DFT results

crystal	symmetry	functional	remark	calculated E_gap [eV]	measured
Ca₂K₂O₇Si₂	P3̄1m	DD-RSH-CAM	-	8.9	-
Ca₂CrNbO₆	P2₁/c	HSE06 hybrid DFT	-	3.6	-
Bi₄InPd₁₅	P4/mmm	r2SCAN meta-GGA	-	0.0	-
N₄O₂S₄	P2₁/c	r²SCAN+rVV10	-	1.9	-
ordered AgInTe₀.₅Se₁.₅	C2	HSE06 hybrid DFT	-	0.9	-
BaO₄Sm₂	Pnma	HSE06 hybrid DFT	4f levels left out	4.6	-
beta-sodium trioxovanadate(V)	Pnma	r2SCAN meta-GGA	-	3.4	NaVO3 (C2/c): band gap 3.1 eV (powder, 295 K, diffuse reflectance)
Ag₃F₇In	Cm	HSE06 hybrid DFT	-	0.5	-
AuSbSr₂	Fm3̄m	G0W0 with spin-orbit coupling	-	0.8	-
Mg4Te3Se	I-42m	r²SCAN+rVV10	-	2.8	-
double perovskite strontium yttrium tantalate	-	HSE06 hybrid DFT	-	5.5	band gap 4.7 eV (powder, diffuse reflectance)
SbSc₃Se₂	P3̄m1	r²SCAN+rVV10	-	0.0	-